First-principles data

1. HfO₂ in Pbcn: r²SCAN, at 300 K with vibrations volume at 300 K with vibrations by r2SCAN 12.33 Å³ per atom; vs measured: HfO2 (P21/c): volume 11.53 Å³/atom (diffraction)
2. Fe4Al3 in I4/mmm: r²SCAN, at 300 K with vibrations volume at 300 K with vibrations by r2SCAN 12.88 Å³ per atom
3. Mg4CdS5 in P3m1: r²SCAN, at 300 K with vibrations volume at 300 K with vibrations by r2SCAN 23.39 Å³ per atom
4. MnGeO₄ in P2/c: r²SCAN, at 300 K with vibrations volume at 300 K with vibrations by r2SCAN 9.21 Å³ per atom
5. TbB₃O₆ in Pca2₁: r²SCAN, at 300 K with vibrations volume at 300 K with vibrations by r2SCAN 8.56 Å³ per atom; vs measured: TbB3O6 (C2/c): volume 9.72 Å³/atom (293 K, diffraction)
6. Mg₃TiNi₈Ge₄ in Pm3̄m: r²SCAN, at 300 K with vibrations volume at 300 K with vibrations by r2SCAN 12.73 Å³ per atom
7. LaAlTeO₆ in P312: r²SCAN, at 300 K with vibrations volume at 300 K with vibrations by r2SCAN 13.06 Å³ per atom
8. Pm₃Pd₂₀P₆ in Fm3̄m: r²SCAN, at 300 K with vibrations volume at 300 K with vibrations by r2SCAN 16.08 Å³ per atom